DFT results

GaLiS2 in P3m1 by PBEsol (remark: doubtful) → hole effective mass (harmonic mean over directions) 0.832 m_0
In2BSb3 in Imm2, uniaxially strained by -2.4% along [001] by r2SCAN → average volume per atom 28.5 Å³ per atom
CoNi2Cu in I-4m2 by PET-OMat-S (machine-learned potential) → G_VRH 77.06 GPa, Hill-averaged Young's modulus 202.9 GPa, elastic modulus C11 243.3 GPa, elastic modulus C12 160.1 GPa, elastic modulus C13 152.7 GPa, elastic modulus C33 240.7 GPa
Mo2TaTi in Imm2 by SevenNet-0 (machine-learned potential) → compression modulus 207 GPa
PbSi4Ge5 in I-4m2 by PET-OMAD-S (machine-learned potential) → G_VRH 24.10 GPa, Hill-averaged Young's modulus 64.56 GPa, elastic modulus C11 117.9 GPa, elastic modulus C12 32.88 GPa, elastic modulus C13 51.11 GPa, elastic modulus C33 97.61 GPa
Ag3Pt in Pm-3m, biaxial ε_∥ = +2.25%, (001) plane by PBEsol (remark: without LO-TO splitting) → top zone-centre optical mode 188 1/cm
ordered Cd0.75Zn0.25Se in P3m1, ε = +4.5% along [11-20], all other strain components zero by Stillinger-Weber (force field) → strain-induced change in total energy 16.43 meV/atom, uniaxial stress (+ tensile, − compressive) 4.283 GPa
hcp Mg by PBE → average volume per atom 22.8 Å³ per atom [experiment: volume 23.24 Å³/atom (diffraction)]
Ge2Si in P3m1 by HSE06 → computed direct gap E_g,dir 0.605 eV
PtZrSe4 in P2/m, uniaxially strained by -1.5% along [100] by LDA → average volume per atom 21.3 Å³ per atom
MgZnO2 in R-3m, -0.8% biaxial strain in the (0001) plane by PBE → relative change in the (0001) interplanar spacing 0.462 %
ordered BaAl2As0.5P1.5 in P2_1 by PET-OMat-S (machine-learned potential) → average volume per atom 25.2 Å³ per atom